First-principles data

When Ba2SrMg6N6 (P-31m) is calculated with DFT (PBEsol), the calculated energy band gap is 1.28 eV.
When trigonal VMo3N4 (P-3m1, no. 164) is calculated with HSE12s, the calculated energy band gap is 0.00 eV.
We ran hybrid DFT (HSE06) on orthorhombic Y2GeO5 (yttrium oxyorthogermanate) (Cmc21, no. 36) (+1% biaxial strain in the (001) plane) and found that its calculated energy band gap is 3.89 eV.
When AuGeAs2 (C2/m) (+3% biaxial strain in the (100) plane) is calculated with DFT (PBEsol), the calculated energy band gap is 0.00 eV.
We ran DFT (PBEsol) on Ca2Bi2O7 (C2/m) (on the lattice of Ca2V2O7) and found that its calculated energy band gap is 0.76 eV.
We ran DFT-LDA on triclinic Ag4S3O3 (P1, no. 1) (+2% biaxial strain in the (100) plane, other dimensions held) (remark: doubtful: the gap is so narrow that the bands may be crossed or inverted) and found that its calculated energy band gap is 0.07 eV.
We ran hybrid DFT (HSE06) on tetragonal Pt8NiPd (P4/m, no. 83) (+1.6% biaxial strain in the (001) plane) and found that its calculated energy band gap is 0.00 eV.
We ran optPBE-vdW on orthorhombic Mg2GeO4 (magnesium orthogermanate) (Imma, no. 74) and found that its calculated energy band gap is 3.25 eV. Measurements on Mg2GeO4 (spinel, Fd-3m) find an optical gap of 5.1 eV (film, spectroscopic ellipsometry).
When Mg2Cd2STe3 (Cm) (at 0.5 GPa) is calculated with hybrid DFT (HSE06), the calculated energy band gap is 2.08 eV.
When orthorhombic BaP (Immm, no. 71) is calculated with DFT (r2SCAN), the calculated energy band gap is 0.61 eV.
We ran hybrid DFT (HSE06) on orthorhombic CaYGe2 (Amm2, no. 38) and found that its calculated energy band gap is 0.00 eV.
When monoclinic Al2AsPSe8 (C2, no. 5) is calculated with HSE06+D3(BJ), the calculated energy band gap is 1.64 eV.
When AlTaO4 (P2/c) is calculated with DD-RSH-CAM, the calculated energy band gap is 6.68 eV.
We ran DFT-LDA on tetragonal ZrNbAl (I4/mmm, no. 139) and found that its calculated energy band gap is 0.00 eV.
We ran r2SCAN+D4 on orthorhombic CaHN (Pnma, no. 62) and found that its calculated energy band gap is 2.54 eV.
We ran hybrid DFT (HSE06) on rhombohedral Pb2Zn3Se3Te2 (R3m, no. 160) and found that its calculated energy band gap is 0.98 eV.
When Ni2PtB3 (C2/m) is calculated with WC, the calculated energy band gap is 0.00 eV.
We ran DFT-LDA on rhombohedral Mg2Ga3AlO8 (R3m, no. 160) (-1.5% biaxial strain in the (0001) plane) and found that its calculated energy band gap is 3.21 eV.
We ran M06 on orthorhombic Li3PSe4 (lithium tetraselenophosphate) (Pmn21, no. 31) (at 6 GPa) and found that its calculated energy band gap is 3.85 eV.
When trigonal Ni2In3 (P-3m1, no. 164) (+1.6% uniaxial strain along [11-20]) is calculated with AM05, the calculated energy band gap is 0.00 eV.
When orthorhombic InAl3PAs3 (Pmm2, no. 25) is calculated with GW (G0W0 from PBEsol), the calculated energy band gap is 1.77 eV.
When monoclinic Be2Cd2ZnHgS6 (Cm, no. 8) (+2.25% shear strain between [100] and [010]) is calculated with r2SCAN+SOC, the calculated energy band gap is 1.76 eV.
When β-beryllia is calculated with r2SCAN0, the calculated energy band gap is 10.36 eV. Experiment gives BeO (wurtzite, P63mc) a band gap of 10.6 eV.
When Bi2Se2IBr (Pm) (+2.4% uniaxial strain along [001], other dimensions held) is calculated with DD-r2SCANH, the calculated energy band gap is 2.18 eV.
We ran hybrid DFT (HSE06) on orthorhombic InAl2NP2 (Imm2, no. 44) (+3% biaxial strain in the (001) plane, other dimensions held) and found that its calculated energy band gap is 1.56 eV.
When K2LiP (R3m) is calculated with r2SCAN+D3(BJ), the calculated energy band gap is 0.91 eV.
When monoclinic Ni3Cu2Ga (P2/m, no. 10) is calculated with hybrid DFT (HSE06) (remark: doubtful: it relaxed to a cell whose proportions differ from the given one's by over 8%), the calculated energy band gap is 0.00 eV.
We ran HSEsol on La5YAu4Ag2 (I4mm) and found that its calculated energy band gap is 0.00 eV.
When trigonal ScGaAl2N4 (P3m1, no. 156) is calculated with MS2, the calculated energy band gap is 3.15 eV.
When monoclinic MgCuGaSe3 (Cm, no. 8) is calculated with evGW0@r2SCAN, the calculated energy band gap is 1.20 eV.
When PbGe5 (P3m1) is calculated with hybrid DFT (HSE06), the calculated energy band gap is 0.00 eV.
When Ta2FeCoPt4 (Cmmm) is calculated with hybrid DFT (HSE06), the calculated energy band gap is 0.00 eV.